Simulation summary

At the RPBE level, triclinic iron(II) pyroborate in P-1 shows a mean atomic volume of 10.3 A^3/atom.
At the r2SCAN0 level, CsCl-type AuY shows a mean atomic volume of 22.9 A^3/atom. Experiment gives AuY (Pm-3m) a volume of 22.54 Å³/atom (diffraction).
At the LAK level, kyawthuite (bismuth antimonate) shows a mean atomic volume of 13.6 A^3/atom. In the lab, it shows a volume of 12.86 Å³/atom (293 K, diffraction).
At the revPBE level, tetragonal Ag<sub>2</sub>Y in I4/mmm shows a mean atomic volume of 22.3 A^3/atom.
According to HSE06, BaSO4 in Pnma has a mean atomic volume of 14.7 A^3/atom. As measured, BaSO4 (Pnma) has a volume of 14.45 Å³/atom (diffraction).
According to r2SCAN, D88 pentatitanium trisilicide has a mean atomic volume of 15.4 A^3/atom. In the lab, it shows a volume of 15.57 Å³/atom (diffraction).
According to rev-vdW-DF2, orthorhombic OsB2 in Pmmn has a mean atomic volume of 9.2 A^3/atom. As measured, it has a volume of 9.18 Å³/atom (diffraction).
At the r2SCANh level, SiB6 in Pm-3m shows a mean atomic volume of 10.0 A^3/atom. Experiment gives it a volume of 10.06 Å³/atom (diffraction).
According to vdW-DF2, Ba4B11O20F in Cmc21 has a mean atomic volume of 12.8 A^3/atom. In experiments on it, the volume is 12.04 Å³/atom (296 K, diffraction).
At the MACE-MPA-0 (a learned potential that was trained on PBE), at its own relaxed structure and not DFT's level, B2 PdSc shows a mean atomic volume of 18.2 A^3/atom. As measured, it has a volume of 17.69 Å³/atom (diffraction).
At the rVV10 level, Os<sub>2</sub>RbO<sub>6</sub> beta-pyrochlore shows a mean atomic volume of 14.9 A^3/atom. Experiment gives it a volume of 14.34 Å³/atom (2 K, diffraction).
According to r2SCAN+D3, zircon-type lutetium vanadate in I4<sub>1</sub>/amd has a mean atomic volume of 12.7 A^3/atom. Experiment gives LuVO4 (I41/amd) a volume of 12.80 Å³/atom (298 K, diffraction).
According to r2SCAN, trigonal manganous iodide in P-3m1 has a mean atomic volume of 35.6 A^3/atom.
At the revPBE level, hexagonal trisodium antimonide in P6<sub>3</sub>/mmc shows a mean atomic volume of 31.1 A^3/atom. As measured, Na3Sb (P63/mmc) has a volume of 29.48 Å³/atom (diffraction).
At the HSEsol level, ferroelectric LiNbO3 in R3c shows a mean atomic volume of 10.3 A^3/atom. As measured, it has a volume of 10.62 Å³/atom (293 K, diffraction).
At the MS2 level, omega-tungsten diboride shows a mean atomic volume of 9.0 A^3/atom. Experiment gives WB2 (P63/mmc) a volume of 8.91 Å³/atom (diffraction).
At the HSE06 level, alpha-dysprosium sesquisulfide shows a mean atomic volume of 21.4 A^3/atom. When it is measured, the volume is 21.40 Å³/atom (diffraction).
At the r2SCANh level, hexagonal disodium peroxide in P-62m shows a mean atomic volume of 12.0 A^3/atom. As measured, it has a volume of 12.40 Å³/atom (diffraction).
At the r2SCAN+D3 level, triclinic MnCu<sub>6</sub>La<sub>4</sub>S<sub>10</sub> in P-1 (remark: D3 may have made this false) shows a mean atomic volume of 19.0 A^3/atom. As measured, it has a volume of 19.36 Å³/atom (diffraction).
According to vdW-DF2, Cr3Si-type trimolybdenum silicide has a mean atomic volume of 15.7 A^3/atom. In experiments on it, the volume is 14.64 Å³/atom (diffraction).
At the r2SCAN level, orthorhombic GaSm<sub>4</sub>SbS<sub>9</sub> in Aea2 shows a mean atomic volume of 23.0 A^3/atom. In experiments on it, the volume is 22.52 Å³/atom (293 K, diffraction).
At the AM05 level, tetragonal CuBaTeF in P4/nmm shows a mean atomic volume of 22.3 A^3/atom.
According to r2SCAN+D4, monoclinic CuCaP<sub>2</sub>O<sub>7</sub> in P2<sub>1</sub>/c has a mean atomic volume of 11.6 A^3/atom. As measured, it has a volume of 11.77 Å³/atom (diffraction).
At the r2SCAN level, orthorhombic ZnTmCsTe<sub>3</sub> in Cmcm shows a mean atomic volume of 36.2 A^3/atom. When it is measured, the volume is 34.86 Å³/atom (153 K, diffraction).
At the PBE level, orthorhombic bismuth orthotantalate shows a mean atomic volume of 14.3 A^3/atom. As measured, it has a volume of 13.72 Å³/atom (diffraction).
According to vdW-DF-cx, LaNiO2 in P4/mmm has a mean atomic volume of 12.8 A^3/atom.
At the revPBE level, orthorhombic CoBaF<sub>4</sub> in Cmc2<sub>1</sub> shows a mean atomic volume of 16.3 A^3/atom. In the lab, it shows a volume of 15.02 Å³/atom (diffraction).
At the vdW-DF2 level, rhombohedral YCsTe<sub>3</sub>O<sub>8</sub> in R-3 shows a mean atomic volume of 19.1 A^3/atom. Measurements on it find a volume of 17.48 Å³/atom (298 K, diffraction).
At the HSEsol level, tetragonal La<sub>10</sub>OSe<sub>14</sub> in I4<sub>1</sub>/acd shows a mean atomic volume of 26.0 A^3/atom. In the lab, it shows a volume of 26.52 Å³/atom (153 K, diffraction).
At the BLYP level, α-manganese monoarsenide shows a mean atomic volume of 17.4 A^3/atom. As measured, MnAs (Pnma) has a volume of 16.73 Å³/atom (diffraction).
At the r2SCAN level, L12 YPt3 in Pm-3m shows a mean atomic volume of 17.2 A^3/atom. In the lab, it shows a volume of 16.84 Å³/atom (diffraction).
At the B3LYP level, orthorhombic InYBa<sub>2</sub>Se<sub>5</sub> in Cmc2<sub>1</sub> shows a mean atomic volume of 32.2 A^3/atom. Experimentally, InYBa2Se5 (Cmc21) has a volume of 29.37 Å³/atom (153 K, diffraction).